Si2BAs in I-42d, gap: G0W0, wavelength: 193, period: 100, width: 30, height: 150
functional: Meep, on r2SCAN+rVV10 with the gap of G0W0 from r2SCAN
wire-grid polarisation extinction ratio for 193 nm light: 24.5 dB
wire-grid polarizer transmittance at 193 nm: 42 %

MgSe2O5 (magnesium diselenite) in Pbcn
functional: r2SCAN meta-GGA
mass per unit volume: 4.06 g/cm^3
energy relative to competing phases: -31 meV atom⁻¹
cohesive energy Ec: 4.04 eV atom⁻¹

Mn2Pd7Sn3 in I4/mmm
functional: r2SCAN meta-GGA
cell volume per atom: 16.2 A^3/atom

Ba3GeO4 in Pnma
functional: HSE06 hybrid DFT
calculated VBM–CBM gap: 2.25 eV

Hf3GeC2 in P63/mmc
functional: r2SCAN meta-GGA
bulk modulus K: 185 GPa

orthorhombic AIS
functional: DD-RSH-CAM with spin-orbit coupling
calculated VBM–CBM gap: 2.18 eV
experiment: band gap 1.98 eV (300 K, polarized electroreflectance)

CaAs2P in P-1
functional: Boltzmann equation in r2SCAN
coherence fraction κC/(κP + κC) at room temperature from r2SCAN BTE calculations: 3.15 %
mean phonon Γ/ω at room temperature (r2SCAN BTE): 1.75 %

MoSr4O6 in R-3c
functional: harmonic phonons (r2SCAN, with PBEsol+U's Born charges)
r2SCAN ZPE: 49.8 meV atom⁻¹
phonon cutoff frequency from r2SCAN: 600 1/cm
lowest wavenumber of the cell-doubling phonons calculated with r2SCAN (negative if imaginary): 55 1/cm
upper-to-lower edge frequency ratio of the lowest phonon band gap (r2SCAN, 1 if no gap): 1
harmonic vibrational heat capacity per unit volume at 298 K calculated with r2SCAN: 2.332 MJ/(m³·K)

GaLiSi in F-43m
functional: derived from AMSET without the carriers' screening of phonons (r2SCAN's bands fitted to HSE06's, with spin-orbit coupling), and from the phonons' Boltzmann equation (r2SCAN)
n-type zT_max at 600 K with κ_lat extrapolated from 300 K: 0.658

CdNi6Y12 in Im-3
functional: r2SCAN meta-GGA
calculated VBM–CBM gap: 0.00 eV

Ga3Ba3Si in Imm2
functional: G0W0 from r2SCAN
G0W0 quasiparticle lifetime of electrons 2 eV above the Fermi level: 3.5 fs
λ_IMFP of electrons at an energy of 2 eV (G0W0): 1.3 nm
λ_IMFP of electrons at an energy of 5 eV (G0W0): 0.6 nm
hot-hole lifetime at 2 eV (G0W0): 2.1 fs
inelastic scattering length of holes at 2 eV in the G0W0 approximation: 0.6 nm

Zr3Mn4Si4 in Immm
functional: Meep, on r2SCAN
wire-grid polarisation extinction ratio for 365 nm light: 31.1 dB
wire-grid polarizer transmittance at 365 nm: 65 %